orthorhombic TiNbPtAl$_3$ [Amm2, No. 38] / PET-OMat-S (machine-learned potential) / atomic volume 15.8 Å^3/atom
orthorhombic PbSi$_2$CGe$_2$ [Imm2, No. 44] / r2SCAN / atomic volume 21.7 Å^3/atom
cubic Cd$_3$HgTe$_4$ [P$\bar{4}$3m, No. 215] / GAM / lowest Γ-point phonon frequency excluding acoustic modes (imaginary reported as negative) 27.34 cm-1
cubic ScRhZn$_4$ [F$\bar{4}$3m, No. 216], +1.2% strain applied along the [001] axis / sX-LDA / theoretical band gap E$_g$ 0.21 eV
tetragonal SrNiRuGe$_2$ [I$\bar{4}$m2, No. 119] / LDA / average DOS within approximately ±0.2 eV of the Fermi level 0.381 states/eV per atom
monoclinic CsKWO$_2$F$_4$ [Cm, No. 8], ε$_{biax}$ = +3% in the (001) plane, all other strains zero / r2SCAN+D3(BJ)-ATM / ⟨ε$_∞$⟩ 2.342 / n$_∞$ (orientational average) 1.530
CaAuO2 [C2/m] / PBEsol / hole effective mass m$_h$* harmonically averaged over directions 0.600 m0 / G$_{Hill}$ 39.70 GPa / Young's modulus (Voigt–Reuss–Hill average) 105.7 GPa / isotropic Poisson ratio (VRH) 0.331 / isotropic aggregate V$_P$ 4.398 km/s
rhombohedral Al$_7$P$_6$Sb [R3m, No. 160] / LDA / average DOS within approximately ±0.4 eV of the Fermi level 0.050 states/eV per atom
tetragonal YGeTe [P4/nmm, No. 129] / r2SCAN (remark: doubtful: it includes the strain energy of another functional's geometry) / formation energy from the elements -1.02 eV/atom
fergusonite lutetium niobate [C2/c, No. 15], ε$_{biax}$ = +2% in the (001) plane, all other strains zero / PBEsol0+SOC (remark: without LO-TO splitting) / highest optical phonon frequency at Γ 823 cm-1
orthorhombic InAl$_2$B$_2$N$_5$ [Imm2, No. 44] / r2SCAN (remark: without LO-TO splitting) / highest optical phonon frequency at Γ 947 cm-1
Zn3Ga5 [R-3m] / MACE-MPA-0 (machine-learned potential) / atomic volume 17.7 Å^3/atom
Sn6PbSi3 [R3m] / OFR2 (remark: doubtful: it includes the strain energy of another functional's geometry) / formation energy from the elements 0.21 eV/atom
tetragonal Ba$_2$ScO$_4$ [I4/mmm, No. 139] / LDA / average DOS within approximately ±0.2 eV of the Fermi level 1.043 states/eV per atom
Ag3VTe4 [P-43m] / r2SCAN / compression modulus 20 GPa
monoclinic Na$_4$HCl$_2$Br [P2/m, No. 10] / r2SCAN / avg. NN distance at the Na site (6 neighbors) 2.797 Å
tetragonal AgScZr$_2$ [P4mm, No. 99] / r2SCAN / basal-plane resistivity due to electron-phonon scattering at 300 K 94.15 μΩ cm / c-axis ρ$_e$-ph at 300 K 104.8 μΩ cm / e-ph coupling constant 1.569 / electronic mean free path at T = 300 K 1.806 nm
alpha-cristobalite GeO2 [P41212], -1.5% biaxial strain in the (100) plane, other dimensions held / revTPSS / theoretical smallest valence-to-conduction band gap at the same k-point 3.749 eV [measured: unstrained GeO2 (rutile, P42/mnm): band gap 4.6 eV (single crystal, spectroscopic ellipsometry)]
Ga4N2PAs [I-42m] / HISS / theoretical smallest valence-to-conduction band gap at the same k-point 0.354 eV
monoclinic Si$_5$GeP$_6$ [Cm, No. 8] / rVV10 / formation energy from the elements -0.11 eV/atom
trigonal CdHgSe$_2$ [P3m1, No. 156], 4/4 superlattice / PBEsol (remark: doubtful) / κ$_l$,avg (300 K) 1.333 W/(m·K) / lattice thermal conductivity parallel to c (300 K) 1.215 W/(m·K) / lattice thermal conductivity (κ$_{xx}$ + κ$_{yy}$ + κ$_{zz}$)/3 at 300 K with one isotope per element 1.344 W/(m·K)
cubic MnNi$_7$ [Fm$\bar{3}$m, No. 225], (001)-plane biaxial strain: -2.25% / r2SCAN+rVV10 / atomic volume 10.5 Å^3/atom
tetragonal Hf$_2$MoPt [P4/mmm, No. 123] / HSE06 / formation energy from the elements -0.68 eV/atom
zinc-blende ZnSe / r2SCAN / low-frequency dielectric constant 9.5 [measured: static permittivity 9.2 (zincblende)]